DFT results

crystal & symmetry & case & theory & remark & result & experiment \\
\hline
α-PbO2-type SnO2 & Pbcn & - & DFT-r2SCAN & - & modulus of rigidity 91 GPa; Young's modulus E 238 GPa & SnO2 (P42/mnm): shear modulus 101 GPa (single crystal, Voigt-Reuss-Hill average of ultrasonic elastic constants), Young's modulus 230 GPa (typical, dense ceramic) \\
CuCd2InSe4 & Cm & (10-1) surface & r2SCAN+rVV10 & - & E_surf 0.5 J/m² & - \\
Sb4As2Se3 & C2/m & - & r2SCAN+rVV10 & - & modulus of rigidity 22 GPa; Young's modulus E 54 GPa & - \\
Tm2S3 & P21/m & - & DD-RSH-CAM & 4f levels left out & offset of the lowest direct gap above the band gap calculated with DD-RSH-CAM 0.00 eV & - \\
Lu3AlO6 & R-3 & - & DFT-r2SCAN & - & r2SCAN electronic dielectric constant 3.73 & - \\
NiIr2F9 & P321 & - & DFT-r2SCAN & - & calculated density 6.66 g cm⁻³; energy relative to competing phases 58 meV per atom; cohesive energy 3.95 eV atom⁻¹; DOS at the Fermi level 0.30 per eV per atom & - \\
Tb4Bi3Te & I4/mmm & - & r2SCAN+rVV10 & - & V/N 31 Å³ per atom & - \\
Rb2Tl2PbO6 & C2/m & (001) surface, on: cation & DFT-r2SCAN & - & CO adsorption energy at a metal or metalloid cation site -0.21 eV; H2O adsorption energy at a metal or metalloid cation site -1.11 eV; cation-site adsorption energy of CO relative to that of H2O 0.90 eV & - \\
Ca2CoTaO6 & P21/m & - & r2SCAN+U & - & net magnetic moment μ 0.0 Bohr magnetons per atom & - \\
PdGa2 & Fm-3m & - & DFT-r2SCAN & - & ΔHf -0.4 eV atom⁻¹ & - \\
La4NiSi5O18 & Pm & - & DFT-r2SCAN & - & calculated density 4.28 g cm⁻³; energy relative to competing phases 120 meV per atom; cohesive energy 6.43 eV atom⁻¹ & - \\
defect spinel Zn2Ti3O8 & - & - & DD-r2SCANH with spin-orbit coupling & - & Eg^dir − Eg (DD-r2SCANH) 0.00 eV & - \\
Sc2Se3 & Fddd & - & DFT-HSE06 & - & calculated minimum direct band gap 1.48 eV; calculated energy gap including spin-orbit interaction 1.30 eV & band gap 2.13 eV \\
Hg8Cd7SnO16 & C2/m & (010) face & DFT-r2SCAN & - & E_surf 0.6 J/m² & - \\
Ca2BiO2(AsO4) & Cmc21 & (130) surface & DFT-r2SCAN & - & ionisation energy 5.2 eV & - \\
GeMoO4 & C2/m & (001) face & DFT-r2SCAN & - & E_surf 0.9 J/m² & - \\
Sr3Rh8B6 & Fmmm & - & DFT-r2SCAN & - & V/N 14 Å³ per atom & volume 13.92 Å³/atom (diffraction) \\
Zr2Co2Pb & Cmmm & - & DFT-r2SCAN & - & V/N 18 Å³ per atom & - \\
Y12Ni6Bi & Im-3 & (110) surface & RPBE & - & DFT (RPBE) adsorption energy for N* -1.86 eV & - \\
Hf2AlC MAX phase & P63/mmc & - & DFT-r2SCAN & - & calculated density 9.94 g cm⁻³; energy relative to competing phases 24 meV per atom; cohesive energy 6.75 eV atom⁻¹; DOS at the Fermi level 0.27 per eV per atom & density 9.94 g/cm³ (theoretical density from lattice parameters) \\
Pt7Sn(SO4)8 & P-1 & - & DFT-HSE06 & - & V/N 16 Å³ per atom & - \\
Mg3SeS2 & Cmc21 & - & derived from HSE06, and from the study of self-trapping (r2SCAN, with the carrier's self-interaction removed), with any spin-orbit correction & - & calculated conduction band minimum relative to the small hole polaron level, with any spin-orbit correction to Eg 2.33 eV & - \\
ZnTi4N3 & P63/mmc & (10-12) face & DFT (LDA) & - & WF 3.5 eV & - \\
Pt3Cu2 & R-3m & (0001) surface & the study of adsorption in HSE06+D4 (starting from r2SCAN's structures) & - & energy change on hydrogen adsorption using the HSE06 hybrid functional with Grimme's D4 dispersion -0.49 eV; energy of adsorption of CO from the D4-corrected HSE06 hybrid functional -1.50 eV; HSE06+D4 adsorption energy difference ΔE_H* − ΔE_CO* 1.02 eV & - \\